hexagonal ordered GaSe0.75S0.25 [P63mc, No. 186], (0001) plane strained biaxially by -2.4%
functional: DD-r2SCANH
computed band gap Eg: 2.5 eV

tetragonal BaNi2Si2N [I4/mmm, No. 139]
functional: vdW-DF3-opt2
computed band gap Eg: 0.0 eV

AlNbO4 [F-43m]
functional: GW (G₀W₀@HSE06)
computed band gap Eg: 7.7 eV

hexagonal TlGaSSe [P63mc, No. 186]
functional: HSE06+D3(BJ)
computed band gap Eg: 0.8 eV

YAg2In4 [P4/mmm], on the lattice of ScAg2In4
functional: DFT-LDA
computed band gap Eg: 0.0 eV

hexagonal In2Bi [P63/mmc, No. 194]
functional: HISS+SOC
computed band gap Eg: 0.0 eV

tetragonal WOCl4 [I4, No. 79]
functional: HSEsol
computed band gap Eg: 2.9 eV

rhombohedral Ca4As2HI [R-3m, No. 166]
functional: GGA-PBEsol
computed band gap Eg: 1.3 eV

trigonal Ga3Pt2 [P-3m1, No. 164]
functional: HSE06 hybrid DFT
computed band gap Eg: 0.0 eV

orthorhombic Sc2Rh2Zn [Immm, No. 71]
functional: r2SCAN meta-GGA
computed band gap Eg: 0.0 eV

trigonal Cu2ZrP2 [P-3m1, No. 164], in the unit cell of Cu2ZrAs2
functional: HSE06 hybrid DFT
computed band gap Eg: 0.0 eV

tetragonal NbCo2B2 [I4/mmm, No. 139]
functional: GGA-PBEsol
computed band gap Eg: 0.0 eV

Cd3ZnSe4 [I-42m]
functional: rVV10
computed band gap Eg: 0.4 eV

tetragonal SrFeN [P4/nmm, No. 129]
functional: HSE12s
computed band gap Eg: 0.0 eV

rhombohedral F [R-3m, No. 166], under 1 GPa pressure
functional: rVV10
remark: doubtful: two programs disagree under rVV10
computed band gap Eg: 1.7 eV

orthorhombic AlBNP [Pmc21, No. 26], (100) plane strained biaxially by +1.5%
functional: PBE0
computed band gap Eg: 2.2 eV

orthorhombic AuCuGaAl [Cmme, No. 67]
functional: HSE12s+SOC
computed band gap Eg: 0.0 eV

triclinic Tl2SiSe3 [P-1, No. 2], (001) plane strained biaxially by -1.6%
functional: TASK
computed band gap Eg: 2.9 eV
lab value: unstrained Tl2SiSe3 (phase not stated): band gap = 2.1 eV

irarsite (IrAsS) [P213, No. 198]
functional: PBE0
computed band gap Eg: 3.4 eV

cubic ScIrRh6 [Fm-3m, No. 225]
functional: HSE06 hybrid DFT
computed band gap Eg: 0.0 eV

CdSc2In [C2/m]
functional: HSE06 hybrid DFT
computed band gap Eg: 0.0 eV

GaAl2N3 [Cmc21], on the lattice of InAl2N3
functional: HSE06 hybrid DFT
computed band gap Eg: 3.9 eV
lab value: GaAl2N3 (alloy, P63mc): band gap = 4.87 eV (film, optical transmittance and reflectance)

BeF2 [I-42d]
functional: HSE06 hybrid DFT
computed band gap Eg: 10.4 eV

trigonal Er2O2S [P-3m1, No. 164]
functional: GGA-PBEsol
computed band gap Eg: 0.3 eV

trigonal Ge2As2Te5 [P-3m1, No. 164]
functional: MGGAC
computed band gap Eg: 0.3 eV

tetragonal ordered ZrTe0.75Se0.25 [I4mm, No. 107]
functional: DFT-LDA
computed band gap Eg: 0.0 eV

orthorhombic Na2GeBr2Cl2 [Cmmm, No. 65], +2% uniaxial strain parallel to [010]
functional: rev-vdW-DF2
computed band gap Eg: 2.8 eV

MgSe [P42/mnm]
functional: r2SCAN meta-GGA
computed band gap Eg: 3.3 eV
lab value: MgSe (zinc blende, F-43m): band gap = 4.05 eV (300 K)

3R-WSe2
functional: HSE06 hybrid DFT
computed band gap Eg: 1.5 eV
lab value: WSe2 (2H): band gap = 1.2 eV (indirect, bulk, approximate)

NiAs-type MgTe [P63/mmc]
functional: HSE06 hybrid DFT
computed band gap Eg: 1.5 eV
lab value: MgTe (zincblende, F-43m): band gap = 3.4 eV (direct, low temperature)

rhombohedral ordered Ga2Se0.5Te2.5 [R-3m, No. 166], in the unit cell of Sb4SeTe5
functional: DFT-LDA
computed band gap Eg: 0.0 eV

tetragonal BNbO4 [I41/amd, No. 141]
functional: DSH
computed band gap Eg: 4.9 eV